Co2 Fe1 Te4 in C2/m, at a pressure of 2.5 GPa | r2SCAN+rVV10 (remark: doubtful) | volume: 19.7 Å³/atom
orthorhombic platinum silicide in Pnma, uniaxial [100] strain of +0.5% | MACE-MPA-0 (machine-learned potential) | volume: 15.2 Å³/atom [lab value: unstrained PtSi (Pnma): volume 14.79 Å³/atom (diffraction)]
2H-copper indium oxide | rVV10 | volume: 14.3 Å³/atom [lab value: CuInO2 (R-3m): volume 13.60 Å³/atom (diffraction)]
Cd3 Se2 Te2 Zn1 in Cm, uniaxial [001] strain of -3% | PET-OMat-S+D3(BJ) (machine-learned potential) | volume: 29.6 Å³/atom
PtS in P42/mmc, -3% biaxial strain in the (100) plane | rev-vdW-DF2 | volume: 18.2 Å³/atom [lab value: unstrained PtS (P42/mmc): volume 18.36 Å³/atom (diffraction)]
titanium dioxide in P3_121 | rigid-ion Morse (force field) | volume: 19.2 Å³/atom [lab value: TiO2 (P42/mnm): volume 10.39 Å³/atom (diffraction)]
SrCuNiAs2 in I-4m2, -1.5% uniaxial strain along [100] | DFT-PBEsol | volume: 17.5 Å³/atom
cadmium sulfide in P6_3mc | DFT-PBEsol | volume: 24.8 Å³/atom [lab value: CdS (F-43m): volume 24.81 Å³/atom (diffraction)]
cubic strontium fluoride in Fm-3m | DFT-PBEsol | volume: 16.0 Å³/atom [lab value: volume 15.54 Å³/atom (diffraction)]
Co6 Ge3 Si3 Zr1 in P-6m2, at a pressure of 3 GPa | DFT-PBEsol | volume: 12.1 Å³/atom
Co3Cu3Sn2 in Pmm2 | DFT-PBEsol | volume: 12.9 Å³/atom
Se4 Ti1 Zr1 in I-4m2 | DFT-PBEsol | volume: 23.5 Å³/atom [lab value: Se4 Ti1 Zr1 (P2/m): volume 23.13 Å³/atom (diffraction)]
Hf1 N2 Ti1 in P3m1, uniaxial [1-100] strain of +0.5% | DFT-PBEsol | volume: 10.4 Å³/atom
KAgBr2 in P-3m1, +1.5% biaxial strain in the (0001) plane | CHGNet 0.3.0 (machine-learned potential) | volume: 30.6 Å³/atom
monoclinic LiYO2, under biaxial strain of -1.2% in the (001) plane | PET-OMat-S (machine-learned potential) | volume: 13.0 Å³/atom [lab value: unstrained LiYO2 (P21/c): volume 12.87 Å³/atom (diffraction)]
Cl2 Cu1 I2 Sb1 in P3m1, at a pressure of 1 GPa | PBE+D3(BJ) | volume: 26.9 Å³/atom
Br1 Cl5 Na6 in Cmmm, under biaxial strain of -1% in the (010) plane | rev-vdW-DF2 | volume: 22.8 Å³/atom
Cs2 I6 La1 Li1 in Fm-3m | DFT (LDA) | volume: 41.0 Å³/atom
β-germanium tetrabromide | DFT (LDA) | volume: 30.6 Å³/atom [lab value: volume 34.68 Å³/atom (93 K, diffraction)]
1T-HfSe2 in P-3m1, at 2 GPa | PBE+D3(BJ) | volume: 23.0 Å³/atom
zinc-blende CdTe in F-43m | PBE+D3(BJ) | volume: 34.6 Å³/atom [lab value: volume 34.01 Å³/atom (diffraction)]
HfSiO4 in P4/mmm | DFT-r2SCAN | volume: 9.3 Å³/atom [lab value: HfSiO4 (I41/amd): volume 10.73 Å³/atom (diffraction)]
Li5TaO5 in C2/m, +1.6% uniaxial strain along [100] | rSCAN | volume: 9.8 Å³/atom
Co3 Ni1 Si8 in Pm-3m, at a pressure of 8 GPa | SevenNet-0 (machine-learned potential) | volume: 12.4 Å³/atom